Calculated properties

According to PBEsol, Mg₄CePtAg₂ (R3̄m, no. 166) (uniaxial [112̄0] strain of -0.5%) has a spin polarisation near the Fermi level of 63.25 %, a largest spin moment on one atom of 0.782 μB, an energy relative to the unstrained cell of 0.108 meV/atom and a uniaxial stress, positive in tension of -0.282 GPa.
According to PBE, TaRe2SnSe3S5 (P3m1) has a magnetic moment of 0.01 μB/atom.
According to r2SCAN, ordered Sn₀.₂₅Ge₀.₇₅Te (C2/m, no. 12) (uniaxial [100] strain of -1.2%) has an energy relative to the unstrained cell of 0.918 meV/atom and a uniaxial stress, positive in tension of -0.813 GPa.
According to PBE, SrSnNbTiO₆ (F4̄3m, no. 216) ((001)-plane biaxial strain: -0.75%) has a calculated band gap of 0.00 eV.
At the GW (G0W0@PBE) level, TiO₂ (P3₂21, no. 154) shows a calculated smallest direct gap of 5.713 eV. Experiment gives TiO2 (anatase, I41/amd) a smallest direct gap of 3.5 eV.
At the PBE level, RhSi (P21/c) shows a lattice constant a of 4.607 Å, a lattice constant b of 4.596 Å, a lattice constant c of 5.612 Å, a density of 8.094 g/cm³, a mean distance to the nearest neighbour of 2.421 Å and a β of the conventional cell of 115.2 °. Experiment gives it a = 4.588, b = 4.568, c = 5.535 Å (on the paper's own axes). Experiment gives RhSi (cubic, P213) a density of 8.51 g/cm³.
At the PET-OMat-S (machine-learned potential) level, Cs4BiNbBr12 (R-3m) (remark: without LO-TO splitting) shows a highest zone-center phonon of 246 cm-1.
At the PBE level, Ge3SiO8 (Immm) (-2.4% uniaxial strain along [100]) shows a longest distance from Si to its first shell of neighbours of 1.906 Å and a mean transverse strain of 0.915 %.
According to MACE-MPA-0 (machine-learned potential), Au₄GeSiSb₄ (Amm2, no. 38) has a volume of 24.3 Å³/atom.
According to HSE06, NbZrCrN₃ (I4mm, no. 107) has a largest spin moment on one atom of 2.724 μB.
According to LAK, Ba2SrPbO (P4/mmm) has a volume of 33.3 Å³/atom.
At the r2SCAN level, ordered In₀.₅Ga₀.₅Se (I222, no. 23) shows a calculated smallest direct gap of 0.225 eV.
At the rSCAN level, β-Li₃PO₄ (Pmn2₁, no. 31) (uniaxial [001] strain of +1.6%) shows a hole mass (harmonic mean over directions) of 3.345 m_e.
At the PBE level, Hf₃SnO₈ (P4̄3m, no. 215) (P = 10 GPa) shows a calculated smallest direct gap of 4.373 eV.
According to PBEsol, In₂GaAlSb₄ (P3m1, no. 156) (remark: doubtful) has a density of states within about 0.2 eV of the Fermi level of 0.026 states/eV per atom.
At the optB88-vdW level, PtS₂ (P3̄m1, no. 164) (remark: doubtful: it relaxed to a cell whose proportions differ from the given one's by over 8%) shows a shear modulus (Hill average) of 34.77 GPa, a Young's modulus (Hill average) of 84.92 GPa, an elastic constant C11 of 194.9 GPa, an elastic constant C12 of 58.43 GPa and an elastic constant C13 of 27.29 GPa.
According to PET-OMAD-S (machine-learned potential), CsPbClBr₂ (P4/mmm, no. 123) has a volume of 38.8 Å³/atom.
According to PBEsol, AlB₂P₂As (Imm2, no. 44) (remark: doubtful: the gap is so narrow that the bands may be crossed or inverted) has a calculated band gap of 0.09 eV.
According to PBEsol0, chalcopyrite CuGaSe₂ (I4̄2d, no. 122) has a calculated smallest direct gap of 1.905 eV. When it is measured, the band gap is 1.68 eV (bulk).
According to PBEsol+D3(BJ), cubic LaAlO3 (Pm-3m) (-0.8% biaxial strain in the (001) plane) has an energy relative to the unstrained cell of 1.865 meV/atom and a mean in-plane stress, positive in tension of -3.624 GPa.
According to PBE, ScTe₂Sb₃Se (R3m, no. 160) ((101̄0)-plane biaxial strain: -3%) has a calculated band gap of 0.00 eV.
According to HSE06, CdZnSeTe (P3m1, no. 156) ((0001)-plane biaxial strain: +0.5%) has a calculated band gap of 0.49 eV.
At the PBE level, SnSi4C (Cm) (-1.5% biaxial strain in the (010) plane) (remark: doubtful) shows a density of states within about 0.4 eV of the Fermi level of 0.109 states/eV per atom.
According to HSE06@PBE, a two-dimensional crystal of ordered PbS₀.₅Se₀.₅ (remark: doubtful) has an electron affinity of 2.80 eV.